Q: What does PBE give for NaAu₄Bi₂ (space group R3̄m)?
A: The formation enthalpy is -0.01 eV atom⁻¹.

Q: What does PBEsol give for ordered Si₀.₅Ge₀.₅ (space group P6₃/mmc) (+2.4% uniaxial strain along [11-20], other dimensions held) (remark: without LO-TO splitting)?
A: The highest-frequency Γ mode without LO–TO splitting is 464 1/cm.
Experimentally, Si0.5Ge0.5 (diamond-type random alloy, Fd-3m) has a highest zone-centre phonon of 490 cm⁻¹ (film, 300 K, Raman scattering).

Task: estimate the PBE result for tetragonal BaFe₂As₂ (space group I4/mmm) (remark: doubtful).
Answer: cell length a 3.973 Å, c lattice constant 12.65 Å, mass density 6.636 g/cm³ and mean nearest-neighbour (NN) spacing 2.547 Å
When it is measured, a = 3.957, c = 12.969 Å (tetragonal ThCr2Si2-type, 175 K, neutron powder diffraction).

Q: What does r2SCAN+D3(BJ) give for H₄MgZnO₄ (space group C2/m)?
A: The calculated energy gap is 3.77 eV.

Q: What does HSE06@PBE give for PbHf₂SiO₈ (space group P2)?
A: The calculated min. direct gap is 3.588 eV.

Q: What does PBEsol give for an atomically thin sheet of ordered In₀.₇₅Ga₀.₂₅S (-0.5% biaxial strain in its plane) (remark: doubtful)?
A: The E_vac − E_VBM is 6.45 eV.

Task: estimate the HSE06 result for c-BN.
Answer: calculated energy gap 5.81 eV
In experiments on it, the band gap is 6.0 eV (cubic, uncertainty 0.5 eV, X-ray emission spectra).

Q: What does revPBE give for cuprite Cu₂O (remark: doubtful)?
A: The Hill shear modulus is 8.46 GPa, the VRH-averaged elastic modulus E is 24.44 GPa, the elastic stiffness coefficient c11 is 87.08 GPa, the elastic stiffness coefficient c12 is 68.10 GPa, the elastic stiffness coefficient c44 is 7.83 GPa and the VRH Poisson's ratio is 0.445.
In the lab, it shows a shear modulus of 10.3 GPa (single crystal, ultrasonic), a Young's modulus of 30.12 GPa (cuprite, 293 K), a C11 of 126.1 GPa (cuprite, 293 K), a C12 of 108.6 GPa (cuprite, 293 K), a C44 of 10.9 GPa (cubic) and a Poisson's ratio of 0.455 (Cu2O type, Hill average from single-crystal elastic constants, ultrasonic pulse).

Q: What does vdW-DF-cx give for ZrVSiGe (space group Pmm2) (+2.4% biaxial strain in the (001) plane, other dimensions held)?
A: The electronic density of states near the Fermi level (within about 0.2 eV) is 0.905 states/eV per atom, the strain-induced change in total energy is 20.16 meV per atom and the average in-plane normal stress (+ tensile, − compressive) is 7.527 GPa.

Q: What does r2SCAN give for VTaWC3 (space group P3m1) (remark: doubtful: it includes the strain energy of another functional's geometry)?
A: The formation enthalpy is -0.34 eV atom⁻¹.

Q: What does AM05 give for Sc₂CO (space group P6̄m2)?
A: The calculated energy gap is 0.00 eV.

Q: What does r2SCAN+rVV10 give for TaMoPt2Se8 (space group P-6m2) (+1.6% uniaxial strain along [1-100])?
A: The mean transverse normal strain is -0.408 %.